Computed values

We ran HSE06 on HgPb2Cl4 (space group C2/m) and found that its computed smallest direct gap is 2.695 eV and its hole mass (harmonic mean over directions) is 0.640 m_e.

We ran MACE-MPA-0 (machine-learned potential) on Ba₃Sc₂Cu₂O₅S₂ (space group I4/mmm) and found that its formation energy is -2.43 eV per atom.

We ran PBEsol on LiCu₂SbS₄ (space group I-4) (remark: without LO-TO splitting) and found that its highest zone-center phonon is 398 cm⁻¹.

We ran r²SCAN on α-Sn (space group Fd-3m) (remark: without LO-TO splitting) and found that its highest zone-center phonon is 189 cm⁻¹. Experimentally, Sn (alpha-Sn, diamond structure, Fd-3m) has a highest zone-centre phonon of 197 cm⁻¹ (film, Raman spectroscopy).

We ran MACE-MPA-0 (machine-learned potential) on Mg₇S₂Se₂Te₃ (space group C2/m) and found that its lowest optical phonon at the zone centre (negative if imaginary) is -55.03 cm⁻¹.

We ran PBEsol on Zn3SnSeTe3 (space group P4/mmm) and found that its lowest optical phonon at the zone centre (negative if imaginary) is -105.0 cm⁻¹.

When KMg₄Sb₃ (space group R-3m) is calculated with PBEsol+D3, the computed smallest direct gap is 0.725 eV.

When ZrNi₆Al (space group P4/mmm) is calculated with r²SCAN, the formation energy is -0.42 eV per atom.

When YHTeSe (space group Pm) is calculated with rVV10, the bulk modulus is 25 GPa.

When PdGeS2Se (space group C2/m) is calculated with LDA (remark: doubtful: it includes the strain energy of another functional's geometry), the formation energy is -0.38 eV per atom.

When BaAs₂B₂O₇ (space group R32) is calculated with LDA, the computed band gap is 3.79 eV.

When TaNbTiN3 (space group Amm2) is calculated with r²SCAN, the volume is 10.5 Å³ per atom.

When PdNO₂Cl₆ (space group Cmmm) (under 1.5 GPa) is calculated with r2SCAN+D3(BJ), the volume is 20.3 Å³ per atom.

We ran SG4 on delta-Pd₂Al₃ and found that its lowest optical phonon at the zone centre (negative if imaginary) is 150.0 cm⁻¹.

We ran PBEsol on LaLuV₂O₈ (space group I-4m2) (-0.5% (001) biaxial strain) and found that its computed band gap is 2.92 eV.

We ran optB88-vdW on BaSrLaCa₃ (space group I4/mmm) and found that its formation energy is 0.05 eV per atom.